Calculated properties

Calculations on Ag8In7RhTe8Se8 [C2, monoclinic] with r2SCAN+rVV10 yield a formation energy of -0.3 eV/atom.

Calculations on the (11-20) surface of Nb2Co3Ga [P63/mmc] (slab: large) with r2SCAN yield an adsorption energy of O by r2SCAN of -2.184 eV.

Calculations on MnIr4 [I4/m, tetragonal] with r2SCAN yield a magnetic moment of 0.0 μB/atom.

With r2SCAN+D4, we obtain for AlGeTe3 [P-31m, trigonal] an exfoliation energy of 14.1 meV/Å² and an exfoliation energy without the dispersion term of 3.36 meV/Å².

With the study of adsorption in HSE06 (starting from r2SCAN's structures), we obtain for the (130) surface of Nb4GaC2 [Cmcm] an adsorption energy of H by HSE06 of -1.42 eV, an adsorption energy of Cl by HSE06 of -2.67 eV and an adsorption energy of H less that of Cl by HSE06 of 1.25 eV.

With r2SCAN, we obtain for NdFe12B6 [R-3m, rhombohedral] a formation energy of -0.2 eV/atom.

Calculations on the (0001) surface of Y5Si3 [P63/mcm] (another cut) with r2SCAN yield a surface energy of 1.2 J/m2.

With r2SCAN, we obtain for Be2SnSiAs4 [I-4] a formation energy of -0.3 eV/atom.

With r2SCAN+rVV10, we obtain for YIn15Sb16(043) surface [Cm, monoclinic] a surface energy of 0.5 J/m2.

Calculations on the (110) surface of MgRh2Ge [Fm-3m] with RPA, on RPBE's structures yield an adsorption energy of CO in the RPA of -1.45 eV.

With r2SCAN, we obtain for Sc2MgO(10-14) surface [R-3m, rhombohedral] an adsorption energy of whole H2O in r2SCAN of -0.82 eV.

Calculations on the (331) surface of Sc2NiSi [Fm-3m] (no spin) with r2SCAN+rVV10 yield a surface energy of 1.5 J/m2.

Calculations on Re2FeGe(213) surface [I-4m2, tetragonal] with r2SCAN yield a surface energy of 1.6 J/m2.

Calculations on Sc2Mg3Co [P4/mmm, tetragonal] with r2SCAN yield a density of 2.99 g/cm³, an energy above competing phases of 1 meV/atom, a cohesive energy of 3.14 eV/atom and a states at Fermi level of 0.24 per eV per atom.

In the lab, ZnGeN2 (Pna21) shows a band gap of 3.4 eV (beta-NaFeO2-type orthorhombic, powder, UV-vis diffuse reflectance) and a band gap of 3.3 eV (orthorhombic, direct). Calculations on β-NaFeO2-type ZnGeN2 with HSE06 yield a calculated least direct gap of 3.25 eV and a calculated band gap with spin-orbit coupling of 3.25 eV.

Calculations on HfFe3Co8Ga4 [R-3m, rhombohedral] with r2SCAN yield a bulk modulus of 193 GPa.